CoAl2 (#189) by DFT (r2SCAN) → V/N 13 A^3/atom
InS (#58) by r²SCAN+D3(BJ) → V/N 24 A^3/atom; vs experiment: volume 23.29 Å³/atom (diffraction)
TiV3 (#123) by DFT (r2SCAN) → ρ0λ within the basal plane 3.866 10⁻¹⁶ Ω m², ρ × λ parallel to the c axis 3.661 10⁻¹⁶ Ω m²
CaZn3Te4 (Pm) by PBEsol+U → electron band mass 0.11 m0
CsLiI2 (P4/nmm), -3% uniaxial strain along [001] by hybrid DFT (HSE06) → computed bandgap energy 4.9 eV
MgHf2Ti (#123) by HISS+SOC → density of states within about 0.2 eV of the Fermi energy 0.509 states/eV per atom, average band velocity magnitude at EF 2.117 10⁵ m/s
GeCu3 (#194) by DFT (PBEsol) → intrinsic resistivity at 300 K 7 μΩ·cm
MgGeN2 (#122), ε_biax = -1.2% in the (110) plane by revTPSS → computed bandgap energy 2.7 eV; vs experiment: MgGeN2 (Pna21): band gap 4.28 eV (film, optical transmittance)
Ga4AlSb5 (#119) by DFT (r2SCAN) → reciprocal of the direction-averaged inverse hole effective mass 0.089 m0
CsRbLiBi (P21/m) by DFT (PBEsol) → V/N 42 A^3/atom
ZnTa3B8 (#191) by hybrid DFT (HSE06) → V/N 9 A^3/atom
PbBiO2Cl (#63) by HSE06+BSE → index of refraction n at a wavelength of 589 nm accounting for electron-hole attraction 2.572
LaNi2SbAs (#63) by DFT (r2SCAN) → lowest Γ-point phonon frequency excluding acoustic modes (imaginary reported as negative) -45.47 1/cm
Ag4SiGeSe6 (#8), in the unit cell of Ag4SiGeS6 by DFT (r2SCAN) → avg. NN distance rNN 2.343 Å, first-shell ⟨d⟩ at the Se site 2.380 Å
Ir2Rh2Cu (#8) by DFT (PBEsol) → bulk modulus K 303 GPa
CuBi2VO6 (#12), in the unit cell of CuBi2MnO6 by optB88-vdW → density of states within about 0.2 eV of the Fermi energy 0.484 states/eV per atom, spin polarization ratio near the Fermi energy 25.19 %, maximum site-projected spin moment 0.565 Bohr magnetons
Zr4PdAg (#65) by optPBE-vdW → V/N 21 A^3/atom
hcp Co by PET-OMat-S (machine-learned potential) (remark: without LO-TO splitting) → maximum zone-center phonon frequency (no LO-TO splitting) 264 1/cm
Mg2SiTe4 (#121) by r²SCAN+D4 (remark: without LO-TO splitting) → maximum zone-center phonon frequency (no LO-TO splitting) 368 1/cm
cinnabar (HgS) (#154), (11-20)-plane biaxial strain: +1.6%, cell clamped out of plane by r²SCAN+D3(BJ) (remark: without LO-TO splitting) → maximum zone-center phonon frequency (no LO-TO splitting) 346 1/cm; vs experiment: unstrained HgS (P3121): highest zone-centre phonon 342 cm⁻¹ (Raman and infrared spectroscopy)
trigonal BaSi2 (P-3m1), at 1 GPa by PET-OMAD-S (machine-learned potential) → bulk modulus K 56 GPa; vs experiment: BaSi2 (Pnma): bulk modulus 27.94 GPa (powder, high-pressure X-ray diffraction)
cristobalite-type BAsO4, ε_biax = +2.4% in the (110) plane by PBEsol+D3(BJ) → strain energy Es 4.696 meV per atom, ⟨σ∥⟩ (tension positive) 2.917 GPa
Zn2SnTe2Se2 (P2), at 4 GPa by hybrid DFT (HSE06) (remark: doubtful: the k-points may have missed a band edge, or a crossing of bands) → computed bandgap energy 0.5 eV
Mg2ScZn6 (P6/mmm) by DFT (PBEsol) → lowest Γ-point phonon frequency excluding acoustic modes (imaginary reported as negative) 78.25 1/cm